Computed values

Within Stillinger-Weber (force field), β-mercuric sulfide is found to have a volume per atom of 25.1 A^3/atom. Experimentally, it has a volume of 25.05 Å³/atom (diffraction).
Within GFN1-xTB (tight binding), GeSi2N4 [P21/m] (+1.6% biaxial strain in the (001) plane) is found to have a volume per atom of 12.1 A^3/atom.
Within PET-OMAD-S (machine-learned potential), V3Ga3N8 [P-6] (+2% biaxial strain in the (0001) plane) is found to have a volume per atom of 13.1 A^3/atom.
Within DFT (PBE), silicon dioxide [Imma] is found to have a volume per atom of 19.0 A^3/atom. As measured, SiO2 (P3221) has a volume of 12.55 Å³/atom (diffraction).
Within MACE-MPA-0 (machine-learned potential), SnHf3O8 [P-4m2] is found to have a volume per atom of 11.4 A^3/atom.
Within rigid-ion Morse (force field), cuprite (dicopper oxide) is found to have a volume per atom of 13.0 A^3/atom. When it is measured, the volume is 12.96 Å³/atom (diffraction).
γ-Si3N4 [Fd-3m] (+0.75% biaxial strain in the (001) plane) was studied in r2SCAN+D3(BJ), where its volume per atom equals 8.3 A^3/atom. Measurements on unstrained Si3N4 (P63/m) find a volume of 10.39 Å³/atom (200 K, diffraction).
Ga2PdLi [Fm-3m] (at 15 GPa) was studied in MS2, where its volume per atom equals 12.6 A^3/atom. As measured, Ga2PdLi (Fm-3m) at ambient pressure has a volume of 13.87 Å³/atom (diffraction).
MoHfN2 [P-6m2] was studied in rSCAN, where its volume per atom equals 10.7 A^3/atom.
Bi3SbTe6 [R3m] (-3% biaxial strain in the (0001) plane) was studied in PET-MAD-S 1.6+D3(BJ) (machine-learned potential), where its volume per atom equals 33.4 A^3/atom.
Within DFT (PBEsol), Ti2Nb3CrN6 [P3m1] is found to have a volume per atom of 9.8 A^3/atom.
In2Al3NP4 [R3m] was studied in DFT (PBEsol), where its volume per atom equals 20.2 A^3/atom.